Q: What does r2SCAN give for K4Al2Nb11O20F (I4/mmm)?
A: The volume is 12.9 Å³ per atom.
Experimentally, it has a volume of 12.83 Å³/atom (diffraction).

Task: estimate the r2SCAN result for Sr2CuReN4 (P21/m).
Answer: electron density-of-states effective mass 0.92 mₑ, effective density of states for electrons at room temperature 2.2e+19 cm⁻³, CB1–CB2 separation 1.11 eV, mh 2.8 mₑ, mh* (DOS) 4.5 mₑ and effective density of states at the valence band edge at room temperature 2.4e+20 cm⁻³

Task: estimate the HSE06 result for HgGeF6 (R-3).
Answer: calculated min. direct gap 4.96 eV, calculated Eg (with SOC) 4.81 eV and calculated SOC-corrected minimum direct gap 4.82 eV

Task: estimate the r2SCAN+rVV10 result for Y8BiSb3Te4 (R-3m).
Answer: volume-normalised absorption cross-section of a small spherical particle in water over 400–700 nm 11 μm²/μm³ and volume-normalised absorption cross-section of a small spherical particle in water over 700–1350 nm 17 μm²/μm³

Task: estimate the HSE06 result for ScTa2O6 (P321).
Answer: calculated Eg (one spin channel) 5.15 eV

Task: estimate the r2SCAN result for Rh3SiB (P2_1/m).
Answer: average partial charge on rhodium by Bader partitioning -0.38 e, average partial charge on silicon by Bader partitioning 0.91 e and average partial charge on boron by Bader partitioning 0.25 e

Q: What does r2SCAN+rVV10 give for PdSiTe4 (Cmc2_1)?
A: The palladium electric field gradient (Vzz) is 3.35 ×10²¹ V/m², the quadrupole asymmetry parameter for palladium is 0.45, the Pd NQCC (absolute value) is 53.4 MHz, the highest ν_NQR(Pd) is 15.5 MHz, the silicon electric field gradient (Vzz) is -4.47 ×10²¹ V/m² and the quadrupole asymmetry parameter for silicon is 0.17.

Q: What does r2SCAN+rVV10 give for BiSnBS4 (P2_1)?
A: The C11 is 37.6 GPa, the C12 is 3.7 GPa, the C13 is 12.8 GPa, the C22 is 105 GPa, the C23 is 3.4 GPa and the C33 is 41.8 GPa.